PET-MAD-S 1.6 (machine-learned potential) run on hexagonal Y2CS in No. 194 finished: lowest q = 0 optical phonon frequency ν_opt (minus sign if imaginary) = 70.15 cm^-1
DFT (PBEsol) run on CaY2Pt3 in P4/mmm (remark: without LO-TO splitting) finished: highest Γ-point phonon frequency = 215 cm^-1
PBE0-1/3 run on monoclinic Pb2TeBr2 in No. 12 finished: calculated band-gap energy = 3.18 eV
PET-OMat-S (machine-learned potential) run on YSc3Cu4Si4 in C2/m finished: Voigt–Reuss–Hill shear modulus = 65.16 GPa, E_Hill = 160.6 GPa, highest zone-center phonon frequency of the computed cell = 359.1 cm^-1, νH = 0.233, polycrystalline longitudinal sound velocity = 6.164 km s⁻¹, vt (polycrystal) = 3.639 km s⁻¹
SevenNet-l3i5+D3(BJ) (machine-learned potential) run on rhombohedral NaGeP in No. 160 finished: bulk modulus = 47 GPa
SevenNet-0 (machine-learned potential) run on TiNi2 in Fd-3m (remark: without LO-TO splitting) finished: highest Γ-point phonon frequency = 403 cm^-1
EV93 run on tetragonal ordered ZnGe0.5Si0.5N2 in No. 82 finished: average high-frequency dielectric constant = 5.310, n_avg (long-wavelength limit, mean over directions) = 2.304, Δn (ne − no) = -0.005
DFT (r2SCAN) run on triclinic TiAgF6 in No. 2, +0.5% biaxial strain in the (001) plane (remark: without LO-TO splitting) finished: highest Γ-point phonon frequency = 629 cm^-1
DFT (r2SCAN) run on hexagonal CoCu2 in No. 189, on the lattice of CoAl2 finished: near-Fermi-level density of states (DOS, window half-width ≈ 0.2 eV) = 1.005 states/eV per atom, spin polarization near the Fermi level = -71.11 %, largest atomic spin magnetic moment = 1.976 μB
GFN1-xTB (tight binding) run on orthorhombic ordered Sn0.1Ge0.3Si0.6 in No. 44 finished: Voigt–Reuss–Hill shear modulus = 36.05 GPa, E_Hill = 93.72 GPa, νH = 0.300, empirically predicted hardness HV = 5.443 GPa, polycrystalline longitudinal sound velocity = 5.943 km s⁻¹, vt (polycrystal) = 3.176 km s⁻¹
DFT (r2SCAN) run on triclinic CaReBr5Cl in No. 1 (remark: not the ground state; doubtful: it includes the strain energy of another functional's geometry) finished: ΔEf = -1.33 eV/atom
hybrid DFT (HSE06) run on ZrIr5P in P4/mmm finished: bulk modulus = 305 GPa
PET-MAD-S 1.6 (machine-learned potential) run on monoclinic ordered In2S2Te0.5Se0.5 in No. 12 finished: bulk modulus = 48 GPa
rMS-RPBEl run on orthorhombic TiVGaAl in No. 47 finished: volume per atom = 15.0 Å^3/atom
DFT (r2SCAN) run on rhombohedral ordered Sn0.5Ge0.5S0.25Te0.75 in No. 160, +1.5% biaxial strain in the (0001) plane finished: cell length a = 4.296 Å, lattice parameter c = 43.52 Å, crystal density = 5.712 g/cm³, ⟨dNN⟩ = 2.868 Å, minimum first-shell distance around Sn = 2.757 Å, longest center-to-vertex distance in the Sn coordination polyhedron = 3.423 Å
DFT (PBEsol) run on tetragonal Ta4CrRu3N4 in No. 107 finished: near-Fermi-level density of states (DOS, window half-width ≈ 0.4 eV) = 0.732 states/eV per atom, Voigt–Reuss–Hill shear modulus = 163.8 GPa, E_Hill = 420.3 GPa, highest zone-center phonon frequency of the computed cell = 650.4 cm^-1, excess enthalpy over a mechanical mixture of P4/nmm TaCrN and P4/nmm TaRuN = 20.79 meV per atom, νH = 0.283
DFT (PBEsol) run on cubic antiperovskite Ba3SnO finished: volume per atom = 31.3 Å^3/atom [expt.: volume 32.34 Å³/atom (diffraction)]
MS0 run on W3Si4 in I4/mmm, +2.25% shear strain between [110] and [001] finished: calculated band-gap energy = 0.00 eV
rev-vdW-DF2 run on cubic Cu3P in No. 221 finished: lowest q = 0 optical phonon frequency ν_opt (minus sign if imaginary) = -60.46 cm^-1
DFT (PBEsol) run on monoclinic ordered Cs1.5Rb0.5AuP in No. 6, -1.5% biaxial strain in the (001) plane (remark: doubtful) finished: average high-frequency dielectric constant = 7.472, n_avg (long-wavelength limit, mean over directions) = 2.733
MACE-MPA-0 (machine-learned potential) run on MgZn2In2Se6 in P1, +2% biaxial strain in the (100) plane, other dimensions held (remark: without LO-TO splitting) finished: highest Γ-point phonon frequency = 267 cm^-1
HSEsol run on monoclinic RhCuTe4 in No. 10 finished: near-Fermi-level density of states (DOS, window half-width ≈ 0.2 eV) = 0.246 states/eV per atom, Voigt–Reuss–Hill shear modulus = 31.50 GPa, E_Hill = 75.82 GPa, νH = 0.204, polycrystalline longitudinal sound velocity = 3.312 km s⁻¹, vt (polycrystal) = 2.021 km s⁻¹
WC run on BaZnGa in P-6m2 finished: ΔEf = -0.30 eV/atom
r2SCAN+SOC run on AlNi2 in I4/mmm finished: calculated band-gap energy = 0.00 eV